Relaxed structures from a DFT study of diamond (Fd-3m) with Sn on 0.781% of the C sites (1.4×10²¹ cm⁻³); periodic array of neutral dopants, at the undoped r2SCAN lattice

They can include metastable forms, forms that only their symmetry keeps from distorting, and reference structures, such as a clean host or a free molecule. Many lattices were held, and may come from another functional.

A doped cell (127 C and 1 Sn atoms), relaxed in r2SCAN on the undoped crystal's lattice:
128
Lattice="0 7.1195 7.1195 7.1195 0 7.1195 7.1195 7.1195 0" pbc="T T T"
C 2.225 2.228 0.445
C 4.001 4.005 0.445
C 0.418 0.497 0.497
C 5.733 5.811 0.497
C 2.225 0.445 2.228
C 0.442 2.225 2.225
C 4.005 2.225 2.225
C 2.225 4.005 2.222
C 5.785 4.005 2.228
C 4.005 5.788 2.225
C 7.564 5.785 2.234
C 5.781 7.568 2.236
C 3.114 3.116 3.116
C 4.896 4.895 3.116
C 6.674 6.675 3.12
C 8.454 8.453 3.116
C 4.001 0.445 4.005
C 2.225 2.222 4.005
C 5.785 2.228 4.005
C 0.418 3.953 3.953
C 4.008 4.005 4.005
C 7.564 4.007 4.007
C 2.277 5.811 3.953
C 5.786 5.785 4.007
C 9.342 5.785 4.007
C 4.016 7.568 4.001
C 7.565 7.563 4.007
C 5.781 9.333 4.001
C 4.896 3.116 4.895
C 3.128 4.896 4.896
C 6.675 4.895 4.895
C 4.9 6.675 4.894
C 8.454 6.674 4.895
C 6.674 8.449 4.894
C 10.233 8.453 4.895
C 8.453 10.221 4.896
C 5.733 0.497 5.811
C 4.005 2.225 5.788
C 7.564 2.234 5.785
C 2.277 3.953 5.811
C 5.786 4.007 5.785
C 9.342 4.007 5.785
Sn 0.445 5.785 5.785
C 4.014 5.785 5.785
C 7.564 5.785 5.785
C 11.115 5.785 5.785
C 2.277 7.616 5.758
C 5.786 7.563 5.785
C 9.342 7.563 5.784
C 4.005 9.344 5.782
C 7.564 9.335 5.785
C 5.733 11.072 5.758
C 6.674 3.12 6.675
C 4.9 4.894 6.675
C 8.454 4.895 6.674
C 3.128 6.673 6.673
C 6.675 6.674 6.674
C 10.229 6.675 6.675
C 8.455 8.449 6.675
C 4.896 8.453 6.674
C 11.983 8.485 6.669
C 6.676 10.221 6.673
C 10.265 10.203 6.669
C 13.603 6.865 6.865
C 8.645 11.823 6.865
C 5.781 2.236 7.568
C 4.016 4.001 7.568
C 7.565 4.007 7.563
C 2.277 5.758 7.616
C 5.786 5.785 7.563
C 9.342 5.784 7.563
C 4.008 7.564 7.564
C 7.564 7.563 7.563
C 11.113 7.568 7.568
C 5.785 9.341 7.564
C 9.348 9.333 7.568
C 7.591 11.072 7.616
C 6.674 4.894 8.449
C 8.455 6.675 8.449
C 8.454 3.116 8.453
C 10.233 4.895 8.453
C 4.896 6.674 8.453
C 11.983 6.669 8.485
C 3.114 8.454 8.454
C 6.675 8.453 8.453
C 10.233 8.453 8.453
C 13.799 8.485 8.485
C 4.895 10.235 8.454
C 8.449 10.203 8.485
C 12.016 10.236 8.453
C 6.676 12.016 8.468
C 10.265 12.019 8.485
C 8.453 13.792 8.468
C 5.781 4.001 9.333
C 4.005 5.782 9.344
C 7.564 5.785 9.335
C 5.785 7.564 9.341
C 9.348 7.568 9.333
C 7.567 9.344 9.344
C 11.124 9.344 9.344
C 9.348 11.121 9.356
C 8.453 4.896 10.221
C 6.676 6.673 10.221
C 10.265 6.669 10.203
C 4.895 8.454 10.235
C 8.449 8.485 10.203
C 12.016 8.453 10.236
C 6.675 10.235 10.235
C 10.233 10.236 10.236
C 13.799 10.203 10.203
C 8.455 12.013 10.239
C 11.983 12.019 10.203
C 10.233 13.793 10.235
C 5.733 5.758 11.072
C 7.591 7.616 11.072
C 9.348 9.356 11.121
C 11.113 11.121 11.121
C 8.645 6.865 11.823
C 13.603 11.823 11.823
C 6.676 8.468 12.016
C 10.265 8.485 12.019
C 8.455 10.239 12.013
C 11.983 10.203 12.019
C 10.229 12.013 12.013
C 12.001 13.792 12.016
C 8.453 8.468 13.792
C 10.233 10.235 13.793
C 12.001 12.016 13.792
